First-principles data

[DFT-r2SCAN] rhombohedral AlF₆LiNa₂ in R3̄, no. 148: computed Eg^dir = 8.32 eV
[DFT-r2SCAN] rhombohedral B₂BaO₆Si in R3̄, no. 148: ρ_calc = 4.26 g/cm3, energy above the lowest-energy combination of other phases = 102 meV/atom, E_coh per atom = 6.49 eV/atom
[DFT-r2SCAN] BaS2 in C2/c: volume = 29.8 Å³ per atom [lab value: volume 29.04 Å³/atom (diffraction)]
[r2SCAN+rVV10] PbGa2S4 in I4: static dielectric constant κ = 29.3